Calculated properties

When a (11-20)-oriented slab of AlGaP2 (film thickness ~8 Å, {110}-oriented with respect to the parent cubic axes) is calculated with HSE06@PBE, the theoretical smallest valence-to-conduction band gap at the same k-point is 2.426 eV.

When the (10-11) surface of Cd2BaP2 (space group P-3m1, no. 164) (6.9 Å thick) is calculated with RPBE, the theoretical smallest valence-to-conduction band gap at the same k-point is 1.111 eV. When bulk Cd2BaP2 (P-3m1) is measured, the band gap is 1.46 eV (powder, photoluminescence).

When InSc4N5 (space group C2/m, no. 12) is calculated with PBE, the theoretical smallest valence-to-conduction band gap at the same k-point is 1.356 eV.

We ran HSE06 on the (100) surface of In2CuPS2 (space group I-4m2, no. 119) (8.0 Å thick) and found that its theoretical smallest valence-to-conduction band gap at the same k-point is 0.907 eV.

We ran HSE06 on the (110) surface of InN (space group F-43m) (10.6 Å film) and found that its theoretical smallest valence-to-conduction band gap at the same k-point is 1.149 eV. In experiments on bulk InN (zincblende, F-43m), the band gap is 0.61 eV (direct).

We ran GLLB-SC on the (110) surface of SnZrS4 (space group Imma, no. 74) (5.1 Å thick) and found that its theoretical smallest valence-to-conduction band gap at the same k-point is 2.662 eV.

When Zn2SrN2 (space group P-3m1, no. 164) is calculated with HSE06@PBE, the theoretical smallest valence-to-conduction band gap at the same k-point is 1.684 eV. In experiments on it, the band gap is 1.6 eV (powder).

We ran PBE on the (100) surface of LaSi2NbO8 (space group I-4m2, no. 119) (10.4 Å thick) and found that its theoretical smallest valence-to-conduction band gap at the same k-point is 2.437 eV.

We ran LDA on the (11-20) surface of AlGaAsSb (space group R3m, no. 160) (8.3 Å thick) and found that its theoretical smallest valence-to-conduction band gap at the same k-point is 1.055 eV.

When a (110) film of AlAs (about 8 Å thick, with Sb for the outermost As) is calculated with HSE06, the theoretical smallest valence-to-conduction band gap at the same k-point is 1.625 eV.

We ran r²SCAN on the (111) surface of calcium chloride (CaCl2) (space group Fm-3m, no. 225) (3.8 Å thick) and found that its theoretical smallest valence-to-conduction band gap at the same k-point is 5.847 eV. When bulk CaCl2 (Pnnm) is measured, the band gap is 10.5 eV (single crystal, XPS and quantum yield).

We ran LDA on alpha-PbO2-type SnO2 (space group Pbcn) and found that its theoretical smallest valence-to-conduction band gap at the same k-point is 1.073 eV. Experiment gives SnO2 (Pbcn) a band gap of 3.74 eV (film, optical transmission).